Calculated properties

## NdC3O6H3 (R3m)
DFT (PBEsol) results
magnetic moment per atom: 0.23 Bohr magnetons per atom

## Mg₅HgS₆ (P3m1)
DFT (PBEsol) results
volume per atom: 23.0 Å³ per atom

## ordered Si₀.₅Ge₀.₂₅Sn₀.₂₅ (Pmm2), -2.4% biaxial strain in the (001) plane
DFT (PBE) results
strain energy per atom: 11.25 meV per atom
⟨σ∥⟩ (tension positive): -3.025 GPa

## wurtzite ZnS (P63mc), -0.75% biaxial strain in the (10-10) plane
DFT (PBEsol) results
volume per atom: 19.1 Å³ per atom
lab value: unstrained ZnS (P63mc): volume 19.81 Å³/atom (diffraction)

## rock-salt SnTe (Fm3̄m), at 6 GPa
DFT (r2SCAN) results
volume per atom: 29.0 Å³ per atom
lab value: SnTe (Fm-3m) at ambient pressure: volume 31.55 Å³/atom (diffraction)

## SiO₂ (P1), -2.4% biaxial strain in the (001) plane
DFT (PBEsol) results
strain energy per atom: 5.362 meV per atom
⟨σ∥⟩ (tension positive): -1.741 GPa

## marcasite-type RuP₂ (Pnnm), -1.5% biaxial strain in the (100) plane
CHGNet 0.3.0 (machine-learned potential) results
remark: without LO-TO splitting
top zone-centre optical mode: 341 1/cm

## NaCl, -1.5% uniaxial strain along [111]
PET-OMat-S (machine-learned potential) results
strain energy per atom: 0.519 meV per atom
axial stress under uniaxial loading (tensile positive): -0.480 GPa

## ordered CdS₀.₅Se₀.₅ (P3m1)
DFT (PBEsol) results
remark: without LO-TO splitting
top zone-centre optical mode: 263 1/cm

## orthorhombic GeS (Pnma), +2% biaxial strain in the (100) plane
rev-vdW-DF2 results
maximum distance from Ge to its first-shell neighbors: 2.485 angstrom
perpendicular strain ε⊥ along the (100) normal: -0.900 %

## ScBa2NbO6 (P4/mmm)
PET-MAD-S 1.6 (machine-learned potential) results
volume per atom: 14.0 Å³ per atom

## TiNbGe₂ (Cmmm), at 5 GPa
DFT (r2SCAN) results
volume per atom: 15.9 Å³ per atom

## NiPd₅Ge₂Si (Pm)
DFT (PBEsol) results
remark: doubtful: it includes the strain energy of another functional's geometry
formation energy: -0.54 eV per atom

## K2V2B2O7 (P-31c)
DFT (r2SCAN) results
magnetic moment per atom: 0.00 Bohr magnetons per atom

## C (Fd3̄m), -0.5% uniaxial strain along [110]
DFT (PBEsol) results
volume per atom: 5.6 Å³ per atom
lab value: unstrained C (Fd-3m): volume 5.67 Å³/atom (diffraction)

## Cd2HgZnS4 (P3m1), P3m1 order with 20% unlike pairs
PET-OMat-S (machine-learned potential) results
energy per atom referenced to the P3m1-ordered phase with 40% unlike pairs: -1.166 meV per atom

## ScZn₃C₂ (P6/mmm), on the lattice of LaZn3C2
r2SCAN+rVV10 results
remark: doubtful
density of states within about 0.2 eV of the Fermi energy: 0.391 states/eV per atom

## AgSe (C2/c)
PW91 results
remark: doubtful: it relaxed to a cell whose proportions differ from the given one's by over 8%
volume per atom: 23.5 Å³ per atom

## CoSe (P63/mmc)
DFT (PBEsol) results
volume per atom: 13.9 Å³ per atom
lab value: volume 15.12 Å³/atom (diffraction)

## WTaS₂Te₂ (Pm)
PBE+D3(BJ) results
⟨d⟩ from the Ta site to its 3 NNs: 2.438 angstrom

## ordered GeS₀.₅Se₀.₅, atomically thin sheet
DFT (PBEsol) results
conduction band minimum below the vacuum level: 3.60 eV

## Sn3Si2GeO12 (P2)
PET-OMAD-S (machine-learned potential) results
volume per atom: 14.1 Å³ per atom

## Zn₆S₅Se (P3m1)
HSE06@PBE results
theoretical minimum direct energy gap: 2.740 eV

## BiSb₃Te₆ (C2/m)
PBE+D3(BJ) results
formation energy: -0.15 eV per atom